Calculated properties

## SiGe in #51, -1.2% biaxial strain in the (100) plane
PBE results
frequency of the lowest Γ-point optical mode (negative values denote imaginary frequencies): 95.16 cm-1

## 21R-SiC in #160, +0.8% biaxial strain in the (0001) plane
PBEsol results
average volume per atom: 10.5 Å3/atom
experiment: unstrained SiC (P3m1): volume = 10.35 Å³/atom (diffraction)

## HgY in Pm-3m
PET-OMAD-S (machine-learned potential) results
average volume per atom: 24.6 Å3/atom
experiment: volume = 24.96 Å³/atom (diffraction)

## LiBiV₄O₁₂ in #2, at 10 GPa
LDA results
calculated smallest valence-to-conduction band gap at the same k-point: 1.221 eV

## WC-type MoC, +1.5% shear strain between [1-100] and [11-20]
PET-OMAD-S (machine-learned potential) results
strain energy: 1.444 meV per atom
shear stress component: 2.998 GPa

## Ge₂SSe in #31
LDA results
total-energy difference E − E(ordered Pm): 0.885 meV per atom

## TaNbCo₄ in #187
PBEsol results
remark: doubtful
net spin moment: 0.32 μ_B/atom

## CsCl-type RuSi, -1.5% biaxial strain in the (110) plane
PW91 results
N(E) within ~0.2 eV of EF: 0.123 states/eV per atom
strain energy: 7.736 meV per atom
half-trace of the in-plane stress tensor (compression negative): -6.371 GPa

## VFe₂Be in #225
TPSS results
N(E) within ~0.2 eV of EF: 0.794 states/eV per atom
mean Fermi speed: 2.401 10⁵ m/s
DOS spin polarization near EF: -72.77 %
largest local magnetic moment (spin contribution): 0.582 Bohr magnetons

## TaSbO₅ in #1, P1 order with 67% unlike pairs
PBEsol results
ρ_calc: 6.575 g/cc
mean distance to the closest neighbouring atom: 1.931 Å
a-axis lattice constant: 5.454 Å
lattice parameter b: 6.778 Å
length of lattice vector c: 8.591 Å

## L12 MnPt3 in Pm-3m
optB88-vdW results
net spin moment: 1.05 μ_B/atom
experiment: saturation moment per atom = 1.01 μB

## Pb₂ZrSnO₆ in #38
PBEsol results
total-energy difference E − E(ordered Pmm2): -9.386 meV per atom

## Re2Se3Te in P3m1
LDA results
remark: doubtful: it includes the strain energy of another functional's geometry
ΔHf: -0.03 eV per atom

## Mo₂Se₃Te in #156, +1% uniaxial strain along [11-20], other dimensions held
SevenNet-0+D3(BJ) (machine-learned potential) results
strain energy: 0.878 meV per atom
uniaxial tensile stress (negative in compression): 1.309 GPa

## WMoSSe₃ in #156, -1.5% biaxial strain in the (0001) plane
PBE+D3(BJ) results
direction-averaged hole mass mh (harmonic mean): 0.967 m_0
strain energy: 6.914 meV per atom
half-trace of the in-plane stress tensor (compression negative): -3.841 GPa

## MgPb in #51, +1.5% biaxial strain in the (001) plane
PBE results
remark: doubtful
N(E) within ~0.2 eV of EF: 0.412 states/eV per atom
strain energy: 2.341 meV per atom

## CdSiN₂ in #187, on the lattice of ZnSiN2
r2SCAN+D3(BJ) results
N(E) within ~0.2 eV of EF: 0.339 states/eV per atom
mean Fermi speed: 5.629 10⁵ m/s

## Janus SnSSe, +1% biaxial strain in the (0001) plane, other dimensions held
GW (G0W0 from PBE) results
calculated band gap: 1.25 eV
experiment: SnSSe (alloy, P-3m1): band gap = 1.59 eV (nanostructure, diffuse reflectance)

## body-centered cubic Nb
PET-MAD-S 1.6 (machine-learned potential) results
Voigt–Reuss–Hill shear modulus: 7.86 GPa
VRH Young's modulus: 23.02 GPa
elastic stiffness c11: 142.6 GPa
elastic stiffness c12: 88.74 GPa
elastic stiffness c44: 2.27 GPa
νH: 0.464
experiment: shear modulus = 37.27 GPa (bcc), Young's modulus = 103 GPa (wire), C11 = 246 GPa (single crystal, 300 K), C12 = 134.5 GPa (bcc, single crystal, 300 K), C44 = 28.7 GPa (bcc, single crystal, adiabatic), Poisson's ratio = 0.397 (293 K, isotropic aggregate)

## Nb₂CN in #129, +1.5% uniaxial strain along [001]
PBEsol results
N(E) within ~0.2 eV of EF: 0.434 states/eV per atom

## Zn₂TeSe in #115, -0.5% biaxial strain in the (100) plane
HSE06@PBE results
calculated band gap: 1.70 eV
experiment: unstrained ZnSe0.5Te0.5 (alloy, F-43m): band gap = 2.12 eV

## ScAlN₂ in #156, on the lattice of GaAlN2
PBE0 results
calculated band gap: 5.05 eV

## TiNb₃Al₂C₂ in #164, -1% biaxial strain in the (0001) plane
PET-OMAD-S (machine-learned potential) results
average volume per atom: 13.9 Å3/atom

## MnCoNiGe in #216
PBE results
N(E) within ~0.2 eV of EF: 0.924 states/eV per atom
mean Fermi speed: 2.895 10⁵ m/s
DOS spin polarization near EF: -46.06 %
largest local magnetic moment (spin contribution): 3.309 Bohr magnetons

## Ru₂Cl₅Br in #38, +3% biaxial strain in the (001) plane, other dimensions held
rev-vdW-DF2 results
N(E) within ~0.2 eV of EF: 0.843 states/eV per atom
half-trace of the in-plane stress tensor (compression negative): 1.900 GPa

## SnPtS₂Se₂ in #6
MACE-MPA-0+D3(BJ) (machine-learned potential) results
Voigt–Reuss–Hill shear modulus: 22.00 GPa
VRH Young's modulus: 55.99 GPa

## LiZn in #166, at 1.5 GPa
AM05 results
average volume per atom: 13.4 Å3/atom
experiment: LiZn (Fd-3m) at ambient pressure: volume = 15.14 Å³/atom (diffraction)

## LuFe₂GeC in #63
PBE results
a-axis lattice constant: 3.686 Å
lattice parameter b: 10.53 Å
length of lattice vector c: 6.919 Å

## RbFeB₃O₆ in #2
PBE+U results
a-axis lattice constant: 7.129 Å
lattice parameter b: 7.131 Å
length of lattice vector c: 7.312 Å

## MnBi2P2I2 in R-3m
PBE results
calculated band gap: 0.00 eV

## GeSi3 in P3m1, -1.2% biaxial strain in the (0001) plane
PET-OMat-S (machine-learned potential) results
frequency of the lowest Γ-point optical mode (negative values denote imaginary frequencies): 93.11 cm-1

## cubic ZnS
PBE results
remark: without LO-TO splitting
highest optical phonon frequency at Γ: 263 cm-1
experiment: highest zone-centre phonon = 278 cm⁻¹ (at 16 K, by Raman scattering)